Computed values

DFT-r2SCAN run on sodium gold telluride (NaAuTe2) (space group C2/m), +2% isotropic strain within the (001) plane (remark: doubtful) finished: c-axis length = 6.845 Å, out-of-plane strain ε⊥ for the (001) orientation = -1.938 %
LC-ωPBE run on potassium sodium strontium chloride (KNaSr2Cl6) (space group R3), -1.6% isotropic strain within the (10-10) plane finished: calculated minimum direct band gap = 12.02 eV
PET-OMat-S (machine-learned potential) run on Mn2Fe3Co2Ni3 (space group P4/mmm) finished: enthalpy of formation = -0.01 eV atom⁻¹
HSE06+D3 run on TeAsI (space group P21/m), -1.2% isotropic strain within the (100) plane finished: volume = 32.9 Å3/atom
DFT-PBEsol run on Rb2SiF6 (space group Fm-3m) finished: volume = 16.5 Å3/atom
DFT-HSE06 run on In2AlGaP2As2 (space group P2) finished: cell length a = 5.769 Å, lattice parameter b = 5.772 Å, c-axis length = 5.803 Å, theoretical density = 4.625 g cm⁻³, average nearest-neighbour interatomic distance = 2.456 Å
DFT-HSE06 run on K2CuC2O6 (space group Fdd2), under 3 GPa finished: volume = 13.3 Å3/atom [measured: K2CuC2O6 (Fdd2) at ambient pressure: volume 14.11 Å³/atom (diffraction)]
DFT-PBEsol run on Sr2Mg3GaSn4 (space group P-4m2) finished: calculated bandgap = 0.00 eV
DFT-PBEsol run on lead(II) iodide (PbI2) (space group Pnma) finished: calculated minimum direct band gap = 2.298 eV [measured: PbI2 (hexagonal, P-3m1): band gap 2.3 eV (300 K, direct)]
PBEsol+SOC run on In2Al4As3Sb3 (space group P3m1) (remark: doubtful: the gap is so narrow that the bands may be crossed or inverted) finished: calculated minimum direct band gap = 0.059 eV
PET-MAD-S 1.6 (machine-learned potential) run on magnesium lanthanum iridium germanide (MgLaIrGe2) (space group I-4m2), under uniaxial strain of +3.6% in the [001] direction, other dimensions fixed finished: E_strain = 8.958 meV per atom, longitudinal stress in uniaxial tension (+) or compression (−) = 3.875 GPa
DFT-r2SCAN run on La-Sc-Pt compound La3ScPt4 (space group P4/mmm) finished: bulk modulus K = 102 GPa
DFT-PBEsol run on Hf-Cu-Sn compound HfCuSn (space group Pnma) finished: calculated bandgap = 0.00 eV
PET-MAD-S 1.6 (machine-learned potential) run on In6PAs5 (space group R3) finished: lowest q = 0 optical phonon frequency ν_opt (minus sign if imaginary) = 48.34 1/cm
DFT-r2SCAN run on cesium hexabromouranate(IV) (Cs2UBr6) (space group Fm-3m) (remark: doubtful: the cells may be in different spin or electronic states, so their differences needn't come from the stated change) finished: enthalpy of formation = -1.99 eV atom⁻¹
DFT-HSE06 run on Mg-Hf-Ti-Ag compound MgHfTiAg (space group P4mm) finished: calculated bandgap = 0.00 eV